Simulation summary

AgCuCl$_{2}$ (P3m1, #156), (11$\bar{2}$0) face, 7.9-Å-thick slab by hybrid DFT (HSE06) → ionization energy 6.6 eV
rutile stannic oxide, (1 0 0) face, 4.8-Å-thick slab by HSE06@PBE → ionization energy 9.3 eV; vs lab value: SnO2 (rutile, P42/mnm): ionisation energy = 8.5 eV
ordered Cd$_{0.2}$Zn$_{0.8}$Se (R3m, #160), (11$\bar{2}$0) face, 4.0-Å-thick slab by DFT (PBEsol) → ionization energy 5.8 eV
Ga$_{6}$Te$_{3}$SeS$_{2}$, isolated sheet by DFT (PBEsol) (remark: doubtful) → ionization energy 5.5 eV
tantala (Cmmm, #65), (0 1 0) face, 6.5-Å-thick slab by revPBE → ionization energy 5.5 eV
scandia (R$\bar{3}$c, #167), (0001) face, 4.8-Å-thick slab by DFT (PBEsol) → ionization energy 4.0 eV
K4OI2 (I4/mmm), (100) surface, 8.0 Å film by PBE+D3(BJ) → ionization energy 2.6 eV
Ag$_{2}$Cu$_{3}$Cl$_{4}$Br (R3m, #160), (11$\bar{2}$0) face, 3.9-Å-thick slab by DFT-LDA → ionization energy 5.3 eV